At the DFT (r2SCAN) level, Al$_4$NbY (F$\bar{4}$3m) shows a formation energy of -0.44 eV per atom.
According to DFT (PBEsol), Nb4VGe (Amm2) has a formation energy of -0.16 eV per atom.
Experimentally, VB2 (P6/mmm) has a formation enthalpy of -212.1 kJ/mol (298 K, solute-solvent drop calorimetry). According to r²SCAN+rVV10, VB$_2$ (vanadium diboride) (R$\bar{3}$m) has a formation energy of -0.36 eV per atom.
According to MACE-MPA-0 (machine-learned potential), Bi$_2$O$_8$SSb$_4$ (P$\bar{1}$) has a formation energy of -1.31 eV per atom.
At the MACE-MPA-0+D3(BJ) (machine-learned potential) level, Ca$_2$I$_6$Sr (P$\bar{6}$2m) shows a formation energy of -1.91 eV per atom.
According to hybrid DFT (HSE06), Zr4IrCu (Cmmm) has a formation energy of -0.44 eV per atom.
At the MACE-MPA-0 (machine-learned potential) level, AlAsCa$_2$O$_6$ (Fm$\bar{3}$m) shows a formation energy of -2.59 eV per atom.
According to DFT (PBEsol), CdTe$_5$Zn$_4$ (R3m) has a formation energy of -0.38 eV per atom.
According to r²SCAN-L, NTaW (P31m) has a formation energy of -0.52 eV per atom.
At the DFT (r2SCAN) level, O$_3$SeSnSr$_2$ (Ama2) shows a formation energy of -2.23 eV per atom.
At the PET-MAD-S 1.6 (machine-learned potential) level, AuCuHgS$_4$Si (I$\bar{4}$) shows a formation energy of -0.38 eV per atom.
According to DFT (LDA), Ti5Mo4Al (P4/mmm) (remark: doubtful: it includes the strain energy of another functional's geometry) has a formation energy of -0.15 eV per atom.
According to DFT (PBEsol), GaO$_2$Pd (P6$_3$/mmc) has a formation energy of -1.30 eV per atom.
According to hybrid DFT (HSE06), CaAuZn2 (R3m) has a formation energy of -0.40 eV per atom.
According to DFT (PBEsol), IrMn$_3$ (Pm$\bar{3}$m) has a formation energy of -0.09 eV per atom.
According to hybrid DFT (HSE06), Cu$_2$GaTi (Fm$\bar{3}$m) has a formation energy of -0.25 eV per atom.
According to hybrid DFT (HSE06), SrLaInSn (F-43m) has a formation energy of -0.58 eV per atom.
At the HSE06+D3(BJ) level, Mo$_2$S$_7$SeW$_2$ (P3m1) shows a formation energy of -1.00 eV per atom.
At the DFT (LDA) level, Mg3Ir2PdIn3 (P-62m) shows a formation energy of -0.35 eV per atom.
At the r²SCAN+SOC level, Cu$_2$Ti$_3$ (I4/mmm) shows a formation energy of -0.08 eV per atom.
According to DFT (LDA), ZrVO4 (Pc) (remark: doubtful: it includes the strain energy of another functional's geometry) has a formation energy of -3.25 eV per atom.
At the DFT (LDA) level, Cd$_3$MgSeTe$_3$ (Pmm2) shows a formation energy of -0.54 eV per atom.
According to vdW-DF3-opt2, CsGaTe$_2$ (C2/c) has a formation energy of -0.74 eV per atom.
According to PET-OMat-S (machine-learned potential), Co$_6$LuMgTi$_4$ (I4/mmm) has a formation energy of -0.35 eV per atom.
At the hybrid DFT (HSE06) level, NiRuSi$_2$Sr (I$\bar{4}$m2) (remark: doubtful: it includes the strain energy of another functional's geometry) shows a formation energy of -0.67 eV per atom.
According to DFT (PBEsol), GaInLi$_2$Te$_4$ (I$\bar{4}$) has a formation energy of -0.58 eV per atom.
At the DFT (r2SCAN) level, Hf$_3$NZr (Pm$\bar{3}$m) shows a formation energy of -0.80 eV per atom.
According to r²SCAN+rVV10, WCo2 (Fd-3m) has a formation energy of 0.08 eV per atom.
At the DFT (r2SCAN) level, In$_4$N$_3$P (Cm) shows a formation energy of -0.02 eV per atom.
At the MS1 level, Sn4CGe3 (Amm2) (remark: doubtful: it includes the strain energy of another functional's geometry) shows a formation energy of 0.54 eV per atom.
According to PET-OMAD-S (machine-learned potential), H$_6$Hf$_2$Te$_3$Zr (Cm) has a formation energy of -0.62 eV per atom.
According to DFT (PBEsol), AgAl$_2$IO$_3$ (Cm) has a formation energy of -1.89 eV per atom.